orthorhombic copper cadmium aluminum telluride CuCdAlTe3 (C222_1, No. 20), temperature: 600, bands: hse06, carriers: electrons, doping: 19 / phonons at Γ and the response to a field (r²SCAN) / relative permittivity εr (static, AMSET input) 10.6 / effective polar optical phonon energy ħω_po 22 meV
cation-ordered orthorhombic ZnTiN2 / DFT-HSE06 / mean atomic volume 12.0 Å³ per atom
orthorhombic neodymium mercury sulfide Nd4HgS2 (Cmcm, No. 63) / DFT-r2SCAN / mean atomic volume 27.9 Å³ per atom
V5Cr (Cmmm) / DFT-r2SCAN / E_form 0.02 eV per atom
trigonal CaMg2Bi2 intermetallic (P-3m1, No. 164), temperature: 300, grain: 20 / DFT-PBEsol / κL in the highest-conductivity direction (BTE, PBEsol, 300 K) 4.14 W/m·K / directionally averaged isotopically pure lattice thermal conductivity κ_lat at 300 K from the Boltzmann transport equation with the PBEsol functional 3.95 W/m·K / proportion of heat-carrying phonon scattering caused by 4-phonon interactions at 300 K (Peierls-Boltzmann equation, DFT-PBEsol) 14.3 % / phonon mean free path at 50% cumulative lattice thermal conductivity at 300 K (BTE, PBEsol) 39.6 nm / κ_lat (a axis, 300 K, PBEsol BTE) 3.82 W/m·K / b-axis lattice thermal conductivity κ_lat at 300 K (PBEsol, phonon BTE) 3.82 W/m·K; vs experiment: thermal conductivity 2.9 W/(m K) (polycrystal, 302 K, less the electrons' part)
(11-20)-oriented wurtzite InSb surface / r²SCAN+rVV10 / surface energy σ 0.49 J/m2
MgFe2Mo2O8Cl2 (C2/m) / r²SCAN+U / elastic shear modulus 20 GPa / elastic modulus 53 GPa
orthorhombic Hg2CdTe2S (Cmc2_1, No. 36) / r²SCAN with independent particles and HSE06's gap, at long wavelengths / long-wavelength birefringence in the independent-particle approximation 0.035 / independent-particle refractive index in the long-wavelength limit 2.98
monoclinic Ga2Te2S (Cc, No. 9), temperature: 300 / DFT-PBEsol / κL in the highest-conductivity direction (BTE, PBEsol, 300 K) 4.17 W/m·K / directionally averaged isotopically pure lattice thermal conductivity κ_lat at 300 K from the Boltzmann transport equation with the PBEsol functional 3.32 W/m·K / proportion of heat-carrying phonon scattering caused by 4-phonon interactions at 300 K (Peierls-Boltzmann equation, DFT-PBEsol) 11.7 % / phonon mean free path at 50% cumulative lattice thermal conductivity at 300 K (BTE, PBEsol) 58.9 nm / κ_lat (a axis, 300 K, PBEsol BTE) 3.57 W/m·K / b-axis lattice thermal conductivity κ_lat at 300 K (PBEsol, phonon BTE) 2.58 W/m·K
tetragonal lead lanthanum selenide PbLa4Se3 (I4/mmm, No. 139) / Ziman's formula (on r²SCAN's electron-phonon coupling, with PBEsol's spin-orbit correction) / temperature coefficient of the phonon-limited resistivity at 300 K (r2SCAN, with any spin-orbit correction) 0.347 % per K
AgScSe2 (P212121) / r²SCANh / static relative permittivity 19.6
CaTa2N4 (Cmcm) / DD-r²SCANH with spin-orbit coupling / theoretical band gap 1.15 eV
rhombohedral ordered PbSe0.5S0.5 (R-3m, No. 166) / DFT-r2SCAN / elastic shear modulus 31 GPa / elastic modulus 77 GPa
(01-12)-oriented rhombohedral ordered LiTa0.5Nb0.5O3 surface (R3, No. 146) / DFT-r2SCAN / surface energy σ 0.97 J/m2
rhombohedral Zr2PS2 (R-3m, No. 166) / DFT-PBEsol / lowest principal resistivity ρ_min at 300 K (phonon scattering only) 46.04 μΩ·cm / resistivity anisotropy ρ_max/ρ_min 7.67 / Ziman resistivity ρe-ph at T = 77 K 10.03 μΩ·cm / relative temperature coefficient of the electron-phonon resistivity, d(ln ρ)/dT, at 300 K 0.367 % per K / Drude scattering time τ at 300 K 5.8 fs / unscreened plasma energy ħω_p calculated with the PBEsol functional 3.60 eV
triclinic CsRe3O6F10 (P-1, No. 2) / DFT-HSE06 / theoretical minimum vertical gap between the valence and conduction bands 4.98 eV / theoretical Eg^SOC 4.87 eV